Calculated properties

Calculations on UWB4 in Cmmm with AM05 (remark: doubtful: it includes the strain energy of another functional's geometry) yield a formation energy from the elements of -0.53 eV/atom. Calculations on Zn3Ga2Ge3N8 in P-4 with LDA yield a calculated widest band gap in the vicinity of the Fermi level of 1.503 eV and a calculated E_LUMO − E_HOMO of 1.503 eV. Calculations on a Ge5Si(1 0 0) slab in C2/m (11.9 Å film, hydrogen-capped) with LDA yield a valence band maximum below the vacuum level of 4.42 eV. Calculations on an anatase titanium dioxide(1 0 1) slab (14.0 Å film) with TASK yield an electron affinity of 4.43 eV. When TiO2 (anatase, I41/amd) is measured, the electron affinity is 4.1 eV (conduction band minimum relative to vacuum). Calculations on the (010) surface of CaMg5Ga2 in Immm (12.6 Å film) with r²SCAN+SOC (remark: doubtful) yield a N(E) within ~0.2 eV of EF of 0.388 states/eV per atom. Calculations on a two-dimensional (2D) nanosheet of SnGeS3 in P21/c (1 layer) with r²SCAN+rVV10 yield a calculated direct gap Eg,dir of 2.260 eV. Experiment gives bulk SnGeS3 (P21/c) a band gap of 2.23 eV. Calculations on FeCo2Ni5 in Cmmm with LDA (remark: doubtful: it includes the strain energy of another functional's geometry) yield a formation energy from the elements of 0.03 eV/atom. With PBEsol, we obtain for the (10-10) surface plane of YSeF (yttrium fluoroselenide) in P63/mmc (7.0 Å film) a calculated band gap of 2.38 eV. Calculations on the (10-10) surface of Ca2RhZn3 in P63/mmc (9.2 Å film) with HSE06 yield a N(E) within ~0.2 eV of EF of 0.436 states/eV per atom. Calculations on a (110) film of ZrTiPd2 (about 13 Å thick (on the ordered crystal's own axes), with Zn for the outermost Pd) with HSE06 (remark: doubtful) yield a work function φ of 3.82 eV. With PET-OMat-S (machine-learned potential), we obtain for Ru at the Rh position (Ru_Rh) in MgRh2Pt in P4/mmm (1 in 16) a substitutional energy of 0.73 eV. With HSE06, we obtain for a neutral interstitial Ar atom (Ar_i) in MgIn9Ga2 in P4/mmm (24-atom cell, from the pure elements) (remark: doubtful: it includes the strain energy of another functional's geometry) an E_form of 1.97 eV. With r²SCAN+rVV10, we obtain for Zn at the Pt position (Zn_Pt) in Fe4Pt in I4/m (1 in 5) (remark: doubtful: it includes the strain energy of another functional's geometry) a substitutional energy of 0.74 eV. Calculations on a two-dimensional (2D) nanosheet of Hf2TaSe3Te3 in Cm (2 layers) with r²SCAN+D3(BJ)-ATM+SOC yield a N(E) within ~0.2 eV of EF of 0.377 states/eV per atom. With HSE03, we obtain for zinc-blende CdSe in F-43m a calculated widest band gap in the vicinity of the Fermi level of 1.299 eV and a calculated E_LUMO − E_HOMO of 1.299 eV. When it is measured, the band gap is 1.7 eV (sphalerite, 300 K, direct). Calculations on WMoSeTe3 in Pmm2 with LDA yield a calculated widest band gap in the vicinity of the Fermi level of 0.703 eV and a calculated E_LUMO − E_HOMO of 0.703 eV. Calculations on a neutral Sn vacancy (V_Sn) (6-fold site) in MgZnSnO4 in Cm (28-atom cell) with r²SCAN50 yield a calculated E_LUMO − E_HOMO of 3.311 eV, a total spin moment per cell of 4 μB and a maximum site-projected spin moment of 0.863 μB. With LDA, we obtain for Ge substituting for Sb (site 3 of 3) in Ga6AlAsSb6 in Imm2 (1 in 12) a calculated E_LUMO − E_HOMO of 0.000 eV. Calculations on NbAu2Ag in R3m with PBEsol yield a lowest ω_opt(Γ) (< 0 if imaginary) of 54.17 cm⁻¹. Calculations on Sr4P2ClBr in P2/m with LDA yield an elastic Debye temperature θD of 269.1 K. With r2SCAN, we obtain for a neutral Si vacancy (V_Si) (site 1 of 7) in Sn3Si7 in Imm2 (30-atom cell, Sn-rich) an E_form of 3.55 eV. With r2SCAN, we obtain for the (110) surface of Fe2Pd3Au in P4/mmm (7.7 Å film) an average nearest-neighbour interatomic distance of 2.603 Å, a separation of the film's two opposite outermost atomic planes of 6.180 Å and a smallest interatomic separation of 2.499 Å. Calculations on Ca4Bi4O8IBr3 in Cm with MACE-MPA-0+D3(BJ) (machine-learned potential) yield a bulk modulus B of 51 GPa. Calculations on Hf at the Sb position (Hf_Sb) (3-fold site) in orthorhombic antimony sulfide (1 in 16) with HSE06+D3(BJ) (remark: doubtful: it includes the strain energy of another functional's geometry) yield a substitutional energy of -2.89 eV. Calculations on a NbVO5(0 1 0) slab in P21/m (9.2 Å film) with OFR2 yield an electron affinity of 4.84 eV. With vdW-DF-cx, we obtain for RhPt2Zn in R-3m a total magnetic moment per atom of 0.14 μB/atom. With r²SCAN+SOC, we obtain for the (001) surface of BaPt4Si4 in I4/m (6.9 Å film) a N(E) within ~0.2 eV of EF of 0.420 states/eV per atom. With PBEsol+DMFT, we obtain for NbCo4Ag in F-43m a largest paramagnetic-state d-shell local moment at long times of 0.514 μB and a largest unscreened (instantaneous) d-shell local moment of 1.770 μB. Calculations on Cu at the Pt position (Cu_Pt) (next to 8 Pt and 4 V) in TiVPt6 in P4/mmm (1 in 24) with PBEsol yield a substitutional energy of 0.58 eV. With HSE06, we obtain for Pb2SnMgS4 in P-1 a calculated band gap of 0.87 eV. With PBEsol+DMFT, we obtain for a neutral Cr vacancy (V_Cr) in CrNi3 in P63/mmc (24-atom cell) a largest paramagnetic-state d-shell local moment at long times of 2.172 μB and a largest unscreened (instantaneous) d-shell local moment of 2.926 μB. With rev-vdW-DF2, we obtain for a two-dimensional (2D) nanosheet of CoPS3 (cobalt phosphorus trisulfide) in C2/m (2 layers) a valence band maximum below the vacuum level of 5.14 eV.